Task: estimate the r2SCAN result for tetragonal Ba₄Zr₃O₁₀ in #139 (12 GPa).
Answer: calculated energy band gap 3.85 eV

Task: estimate the r2SCAN result for rhombohedral Si₅CSn₄ in #160 (-0.5% biaxial strain parallel to (112̄0)).
Answer: calculated energy band gap 0.00 eV

In the lab, BaAlBO3F2 (P-62c) shows an optical gap of 7.52 eV (UV absorption edge).
Q: What does HSE06 give for hexagonal BaAlBO₃F₂ in #176?
A: The calculated energy band gap is 8.22 eV.

Task: estimate the DD-RSH-CAM+SOC result for monoclinic Cd₆SSeTe₄ in #8.
Answer: calculated energy band gap 1.66 eV

Q: What does HSE06+D3 give for monoclinic SbAlI₆ in #12?
A: The calculated energy band gap is 2.90 eV.

Task: estimate the r²SCAN+D3(BJ) result for monoclinic C₁₆H₆N₄O₄ in #4 (4.5 GPa).
Answer: calculated energy band gap 1.19 eV

Task: estimate the HSE06 result for Zn4Te3S in Amm2.
Answer: calculated energy band gap 1.57 eV

Task: estimate the HSE06 result for LaMn7O12 in Im-3 (at 8 GPa).
Answer: calculated energy band gap 0.00 eV

Task: estimate the GW (G₀W₀@HSE06) result for tetragonal Ga₂Se₂Te in #109 (-1.5% biaxial strain parallel to (001)).
Answer: calculated energy band gap 3.11 eV

Q: What does r²SCAN-L give for rhombohedral Sn₃Si₁₃ in #160?
A: The calculated energy band gap is 0.21 eV.

When CuTa2O6 (phase not stated) is measured, the band gap is 2.4 eV (approximate).
Task: estimate the TPSSh result for CuTa2O6 in P-421m.
Answer: calculated energy band gap 1.58 eV

Q: What does HSE06+D3(BJ) give for triclinic C₆H₁₄N₄O₄Te₂ in #2?
A: The calculated energy band gap is 2.62 eV.

Task: estimate the HSE06 result for Ta2SnO6 in C2/c (+2% uniaxial strain along [010], other dimensions held).
Answer: calculated energy band gap 3.20 eV

Task: estimate the HSE12s result for monoclinic NaHg₂GaS₄ in #5.
Answer: calculated energy band gap 1.99 eV

Experiment gives LaTaN2O (phase not stated) an optical gap of 2.0 eV (powder, diffuse reflectance onset).
Task: estimate the HSEsol result for trigonal LaTaN₂O in #154.
Answer: calculated energy band gap 2.15 eV

Q: What does TM give for monoclinic HfAl₂F₈ in #12 (+2% (010) biaxial strain, out-of-plane dimension fixed)?
A: The calculated energy band gap is 2.85 eV.